Simulation summary

YbNiIn2 in Cmcm, -3% uniaxial strain along [010]
functional: r²SCAN
lattice constant a: 4.315 Å
lattice constant b: 9.978 Å
lattice constant c: 7.597 Å
density: 9.370 g/cm³
mean distance to the nearest neighbour: 2.694 Å
shortest distance from In to its first shell of neighbours: 2.653 Å
expt.: YbNiIn2 (Cmcm): a = 4.307, b = 10.33, c = 7.581 Å (diffraction, on the paper's own axes)

Al2GeO in I-42d
functional: r²SCAN
lattice constant a: 4.882 Å
lattice constant c: 10.52 Å
density: 3.776 g/cm³
mean distance to the nearest neighbour: 2.079 Å

rock salt thallium monochloride
functional: GGA-PBEsol
lattice constant a: 6.330 Å
density: 6.281 g/cm³
mean distance to the nearest neighbour: 3.165 Å
shortest distance from Tl to its first shell of neighbours: 3.165 Å
longest distance from Tl to its first shell of neighbours: 3.165 Å
expt.: density 6.37 g/cm³ (NaCl structure); TlCl (Fm-3m): a = 6.3 Å (film)

Co3CuAl2 in P3m1
functional: GGA-PBEsol
lattice constant a: 2.604 Å
lattice constant c: 11.92 Å
density: 6.985 g/cm³
mean distance to the nearest neighbour: 2.456 Å
shortest distance from Cu to its first shell of neighbours: 2.520 Å
longest distance from Cu to its first shell of neighbours: 2.604 Å

WMo3VC5 in Amm2, +2% uniaxial strain along [001]
functional: r²SCAN
lattice constant a: 2.795 Å
lattice constant b: 2.884 Å
lattice constant c: 25.54 Å
density: 9.397 g/cm³
mean distance to the nearest neighbour: 2.181 Å
shortest distance from W to its first shell of neighbours: 2.186 Å

Pb4SnSe3Te2 in I4mm, tetragonal, +2% biaxial strain in the (001) plane
functional: HSE
lattice constant a: 4.541 Å
lattice constant c: 31.39 Å
density: 7.386 g/cm³
mean distance to the nearest neighbour: 3.006 Å
shortest distance from Pb to its first shell of neighbours: 2.955 Å
longest distance from Pb to its first shell of neighbours: 3.457 Å

Sr2IrPt3In4 in P-4m2, tetragonal, at 3 GPa
functional: r²SCAN
remark: doubtful: the k-mesh, or the interpolation on it, may be too coarse
lattice constant a: 4.467 Å
lattice constant c: 11.16 Å
shortest distance from Sr to its first shell of neighbours: 3.393 Å
longest distance from Sr to its first shell of neighbours: 3.673 Å

YTeF in P63/mmc, hexagonal, +1.2% uniaxial strain along [11-20]
functional: HSE
lattice constant a: 4.151 Å
lattice constant c: 19.60 Å
density: 5.301 g/cm³
mean distance to the nearest neighbour: 2.694 Å
shortest distance from Y to its first shell of neighbours: 2.373 Å
longest distance from Y to its first shell of neighbours: 3.019 Å

1T-VSeS in P3m1
functional: r2SCAN+rVV10
lattice constant a: 3.262 Å
lattice constant c: 6.034 Å
density: 4.838 g/cm³
mean distance to the nearest neighbour: 2.384 Å

ordered Cd0.125Hg0.375Zn0.5Se in P3m1, trigonal
functional: HSE
lattice constant a: 4.189 Å
lattice constant c: 27.57 Å
density: 6.373 g/cm³
mean distance to the nearest neighbour: 2.535 Å

Ti2MnSe3S3 in Cm
functional: rVV10
lattice constant a: 13.26 Å
lattice constant b: 3.480 Å
lattice constant c: 8.437 Å
density: 4.330 g/cm³
mean distance to the nearest neighbour: 2.437 Å
β of the conventional cell: 107.6 °

Y5ScGa2O2 in Amm2, orthorhombic
functional: r²SCAN
lattice constant a: 9.200 Å
lattice constant b: 3.616 Å
lattice constant c: 12.28 Å
density: 5.372 g/cm³
mean distance to the nearest neighbour: 2.493 Å
shortest distance from Y to its first shell of neighbours: 2.430 Å